According to r2SCAN, LaNiSn (space group Pnma) has a volume of 22.4 Å³/atom.
At the r2SCAN+rVV10 level, Li3Tl3Gd2F12 (space group P1, #1) shows a volume of 15.4 Å³/atom.
At the r2SCAN+rVV10 level, BaAg2SiS4 (space group I222, #23) shows a volume of 22.7 Å³/atom.
At the r2SCAN level, V2ReNi (space group Fm-3m) (no spin) shows a volume of 12.9 Å³/atom.
According to r2SCAN+rVV10, Ca2Zn2P2Te (space group P6_3/mmc, #194) has a volume of 22.2 Å³/atom.
According to r2SCAN, BeAlBC2 (space group P2/m, #10) has a volume of 7.2 Å³/atom.
At the r2SCAN+rVV10 level, ordered CuI0.5Br0.5 (space group P4/nmm, #129) shows a volume of 23.7 Å³/atom.
At the PBE level, Ba6Nb2O11 (space group P1, #1) shows a volume of 18.7 Å³/atom.
At the r2SCAN level, IrBi2 (space group C2/m, #12) shows a volume of 25.9 Å³/atom.
According to r2SCAN, RaB2C2 (space group P4/mbm, #127) has a volume of 14.0 Å³/atom.
According to r2SCAN+rVV10, ZnMn4S5 (space group R3m, #160) has a volume of 20.7 Å³/atom.
According to r2SCAN+rVV10, indium sesquitelluride (space group Imm2, #44) has a volume of 36.0 Å³/atom. Experimentally, In2Te3 (F-43m) has a volume of 35.18 Å³/atom (diffraction).
According to r2SCAN+U+rVV10, FeGeF8 (space group Pmn21) has a volume of 11.8 Å³/atom.
According to r2SCAN, Tl2CdF4 (space group C2/m, #12) has a volume of 19.3 Å³/atom.
According to r2SCAN, CdInI3 (space group Cmcm, #63) has a volume of 37.4 Å³/atom.
According to PBE, UPS (space group I4mm, #107) has a volume of 18.9 Å³/atom. As measured, UPS (P4/nmm) has a volume of 19.34 Å³/atom (diffraction).
According to r2SCAN, cobalt dihydroxide (space group P2_12_12_1, #19) has a volume of 10.5 Å³/atom.
At the r2SCAN+rVV10 level, Cs5Pd2Pb10 (space group Amm2, #38) (NM calculation) shows a volume of 38.9 Å³/atom.
According to HSE06, TlLu6Sc5O18 (space group P1, #1) has a volume of 12.3 Å³/atom.
According to PBE, BiTaSe3 (space group Pma2, #28) has a volume of 25.2 Å³/atom.
At the r2SCAN level, NbRuSi (space group P-62m, #189) shows a volume of 14.7 Å³/atom.
According to r2SCAN, AuTaS2 (space group P63/mmc) has a volume of 18.6 Å³/atom.
According to r2SCAN+rVV10, W3Mo2Te6Cl6 (space group Cm) has a volume of 25.0 Å³/atom.
According to r2SCAN+rVV10, cesium ruthenate(VI) (space group C2/m, #12) has a volume of 21.9 Å³/atom.
At the r2SCAN level, Sr3La2Pb3 (space group P6_3/mcm, #193) shows a volume of 38.1 Å³/atom.
At the HSEsol level, Ba2HgWO6 (space group C2, #5) shows a volume of 19.6 Å³/atom.
According to PBE, ZrO2 (space group Imma) has a volume of 24.0 Å³/atom. In experiments on ZrO2 (P21/c), the volume is 11.74 Å³/atom (diffraction).
According to r2SCAN, Mg2Ni3Be (space group R-3m) has a volume of 12.3 Å³/atom.
At the r2SCAN level, LiScZrO4 (space group Pnma, #62) shows a volume of 12.1 Å³/atom.
According to r2SCAN, RbFe2O2(PO4) (space group I-42d, #122) has a volume of 18.2 Å³/atom.
According to r2SCAN, SrRhZn2 (space group R-3m, #166) has a volume of 19.5 Å³/atom.
According to r2SCAN+D4, P4S4 (space group P21) has a volume of 24.7 Å³/atom. Measurements on P4S4 (C2/c) find a volume of 23.57 Å³/atom (diffraction).